1. ReGa3 (P42/mnm): DFT-LDA theoretical band gap 0.00 eV
2. Co1 Mo4 Ru1 (No. 166), at p = 6 GPa: DFT (PBEsol) change in volume -2.689 %
3. B3 AlAs, +4.5% [001]/[110] shear strain: DFT (PBE) static permittivity 11.6; vs lab value: unstrained AlAs (zincblende, F-43m): static permittivity 10.1 (298 K)
4. Mg1 O4 Zn3 (No. 6), at p = 2 GPa: DFT (PBEsol) theoretical band gap 1.21 eV; vs lab value: Mg0.25Zn0.75O (alloy, wurtzite, P63mc): band gap 3.8 eV (film, 300 K, optical absorption)
5. Fe1 Mn1 O8 Ta2 (No. 8): r2SCAN meta-GGA net moment 0.08 μB/atom
6. Si2GeO6 (C2): DFT (PBE) mean electron mass 0.55 m_e
7. Lu1 Mg3 (No. 221): rev-vdW-DF2 elastic constant C44 39.03 GPa, Poisson's ratio (Hill average) 0.341
8. Sc4In3YN8 (Pm), -0.8% biaxial strain in the (001) plane: DFT (PBEsol) volume 12.0 Å³/atom
9. Al1 As1 Ga2 N2 (No. 156), +3.6% uniaxial strain parallel to [11-20]: MACE-MPA-0 (machine-learned potential) energy relative to the unstrained cell 6.237 meV/atom, uniaxial stress, positive in tension 3.882 GPa
10. As1 Mn1 Sb1 V1 (No. 156), at p = 6 GPa: r2SCAN meta-GGA density of states within about 0.2 eV of the Fermi level 0.527 states/eV per atom, mean Fermi velocity 2.746 10⁵ m/s, spin polarisation near the Fermi level 14.22 %, largest spin moment on one atom 3.092 μB
11. Hf3Zr2TiN6 (Cm), +0.5% uniaxial strain along [100]: MACE-MPA-0 (machine-learned potential) energy relative to the unstrained cell 0.333 meV/atom, uniaxial stress, positive in tension 1.832 GPa
12. Au2 La1 Mn1 (No. 123), biaxial ε_∥ = +2%, (001) plane: DFT (PBEsol) volume 20.4 Å³/atom
13. Ga (No. 220), -1.5% uniaxial strain parallel to [110]: DFT-LDA density of states within about 0.2 eV of the Fermi level 0.427 states/eV per atom
14. Au1 Mn1 (No. 221): MACE-MPA-0 (machine-learned potential) volume 16.6 Å³/atom
15. Bi1 Pd1 (No. 194): DFT (PBE) resistivity times mean free path, ρλ (along c) 11.50 10⁻¹⁶ Ω m²
16. CuGe3Te4 (Cmmm), at 2 GPa: DFT (PBE) volume 24.3 Å³/atom
17. Ge3 O8 Ti1 (No. 65): HSE06 hybrid DFT theoretical smallest direct gap 1.675 eV
18. osbornite (TiN): optB86b-vdW (remark: without LO-TO splitting) top optical phonon 527 cm-1
19. B1 Co3 (No. 164): DFT (PBEsol) density of states within about 0.2 eV of the Fermi level 0.951 states/eV per atom, mean Fermi velocity 2.932 10⁵ m/s, spin polarisation near the Fermi level -49.85 %, largest spin moment on one atom 1.706 μB; vs lab value: B1 Co3 (Pnma): ordered moment 1.116 μB (for Co, saturation magnetization)
20. TaNbC2 (P-3m1): DFT (PBEsol) density 11.26 g/cm³, mean distance to the nearest neighbour 2.220 Å, lattice constant a 3.145 Å, lattice constant c 15.39 Å
21. Ga3 In1 N6 Sc2 (No. 6), biaxial ε_∥ = -0.75%, (010) plane: PET-OMat-S (machine-learned potential) volume 10.8 Å³/atom
22. Ge3 Sn2 (No. 8): PET-MAD-S 1.6 (machine-learned potential) (remark: without LO-TO splitting) top optical phonon 263 cm-1
23. YAlO3 (Pm-3m), on the lattice of LaAlO3: HSE06 hybrid DFT theoretical band gap 4.25 eV
24. I2 Te1 (No. 136): MACE-MPA-0+D3(BJ) (machine-learned potential) volume 47.4 Å³/atom